Calculated properties

| Crystal | Space group | Case | Functional | Remark | Result | observed |
|---|---|---|---|---|---|---|
| LiGaO2 | P4/mmm | uniaxial ε_[001] = +1.6%, ε⊥ = 0 | GW (G0W0 from PBEsol) | - | computed min. direct gap 3.198 eV | unstrained LiGaO2 (orthorhombic, Pna21): band gap = 5.6 eV |
| K2TaNbO6 | Pmm2 | [001]–[100] shear strain: +3.6% | PBE | doubtful: the cells may differ in a second way, such as a distortion that only some of them made, so their differences needn't come from the stated change | mh* (harmonic average over directions) 1.562 m_e; ΔE vs. the undeformed cell 3.458 meV per atom; σ_shear 2.926 GPa | - |
| InAlP2 | P-4m2 | - | r2SCAN | - | computed VBM–CBM gap 1.9 eV | Al0.5In0.5P (alloy, F-43m): smallest direct gap = 2.69 eV (film, 5 K) |
| Be3MgS3Se | R3m | - | PBEsol | - | mh* (harmonic average over directions) 0.538 m_e; Voigt–Reuss–Hill shear modulus 37.18 GPa; VRH-averaged elastic modulus E 96.23 GPa; elastic stiffness c11 139.6 GPa; elastic stiffness c12 45.29 GPa | - |
| Cs2TiCl3Br3 | R3m | under an applied pressure of 4.5 GPa | HSE06 | - | computed min. direct gap 2.595 eV | - |
| 15R-ZnS | R3m | -0.5% uniaxial strain along [1-100] | Stillinger-Weber (force field) | - | ΔE vs. the undeformed cell 0.099 meV per atom; uniaxial stress (+ tensile, − compressive) -0.323 GPa | - |
| Si3C2Ge | P3m1 | - | revTPSS | doubtful: it includes the strain energy of another functional's geometry | E_f 0.0 eV/atom | - |
| KYHf2O6 | I-42m | - | PBEsol | doubtful | avg. NN distance rNN 2.166 Å; unit cell dimension c 8.316 Å; mean bond length between the Hf site and its 6 nearest neighbours 2.078 Å | - |